- monoclinic W2MoS6 (Cm, monoclinic): r2SCAN+D3(BJ) volume 17.9 Å³ per atom
- monoclinic Ca4PNBr2 (P2/m, monoclinic): r2SCAN volume 23.8 Å³ per atom
- rhombohedral P2Te2S (R-3m, rhombohedral): HSE06+D3(BJ) volume 21.3 Å³ per atom
- cubic Mg3BeSe4 (P-43m, cubic): r2SCAN volume 23.7 Å³ per atom
- tetragonal TaVCo2Sb2 (P-4m2, tetragonal): r2SCAN volume 17.1 Å³ per atom
- orthorhombic CdCuSb2 (Amm2, orthorhombic): PBEsol volume 24.2 Å³ per atom
- orthorhombic ZrVB4 (Immm, orthorhombic): HSE06 volume 9.0 Å³ per atom
- tetragonal AlB4N5 (I-4m2, tetragonal), (001) plane strained biaxially by -2.25%: TPSS volume 6.5 Å³ per atom
- tetragonal scheelite BiVO4, (110) plane strained biaxially by -3%: optB88-vdW volume 12.9 Å³ per atom; vs measured: unstrained BiVO4 (Pbcn): volume 13.51 Å³/atom (diffraction)
- trigonal TiSn3SSe7 (P3m1, trigonal): rVV10 volume 25.6 Å³ per atom
- RbH (Pm-3m): AFQMC volume 22.1 Å³ per atom; vs measured: RbH (Fm-3m): volume 27.35 Å³/atom (298 K, diffraction)
- tetragonal FeCo4Ge3 (P4/mmm, tetragonal): HSEsol volume 11.7 Å³ per atom
- tetragonal AgCuIn2Se4 (I-4, tetragonal), 4 GPa: LDA volume 23.8 Å³ per atom
- cubic ScNi5 (F-43m, cubic), (111) plane strained biaxially by -0.8%: HSE06 volume 12.0 Å³ per atom; vs measured: unstrained ScNi5 (P6/mmm): volume 12.34 Å³/atom (diffraction)
- rhombohedral NaLi4NBr2 (R-3m, rhombohedral): HSE06 volume 16.5 Å³ per atom
- rhombohedral MgTiN2 (R-3m, rhombohedral): HSE06 volume 9.7 Å³ per atom
- cubic In4Au4BiSb3 (P-43m, cubic): LDA volume 24.7 Å³ per atom
- CdTl4P4S (R3m): PET-OMAD-S (machine-learned potential) volume 26.7 Å³ per atom
- LaO2 (C2/m): PBEsol volume 15.1 Å³ per atom
- cubic CaAg2La (Fm-3m, cubic): r2SCAN volume 26.4 Å³ per atom
- ZnCd2Al3Bi3S3 (Cm): r2SCAN+D3(BJ)-ATM volume 27.3 Å³ per atom
- orthorhombic Bi2SiO5 (Cmc21, orthorhombic), (100) plane strained biaxially by -0.5%: MACE-MPA-0 (machine-learned potential) volume 14.5 Å³ per atom
- tetragonal WPtCu (P4/nmm, tetragonal): r2SCAN volume 14.2 Å³ per atom
- hexagonal Co3Si (P63/mmc, hexagonal), +1.2% strain applied along the [0001] axis: MS-B86bl volume 10.2 Å³ per atom
- orthorhombic LaScSe2O2 (Aea2, orthorhombic): LDA volume 17.4 Å³ per atom
- tetragonal Mg2SnGeN4 (I-4, tetragonal): r2SCAN volume 12.8 Å³ per atom
- orthorhombic ordered Ta1.5Nb1.5S2 (Amm2, orthorhombic): rVV10 volume 18.3 Å³ per atom
- cubic Zr3Pd (Pm-3n, cubic): PET-OMat-S (machine-learned potential) volume 20.7 Å³ per atom
- orthorhombic CuGaSSe (I212121, orthorhombic): MACE-MPA-0 (machine-learned potential) volume 20.9 Å³ per atom
- orthorhombic Sr2CdS3 (Immm, orthorhombic): PBEsol volume 24.2 Å³ per atom
- RbRaF6 (Pm-3), +2% uniaxial strain along [001]: r2SCAN+SOC volume 17.4 Å³ per atom
- trigonal LaYO3 (P-3m1, trigonal), 2.5 GPa: r2SCAN volume 14.7 Å³ per atom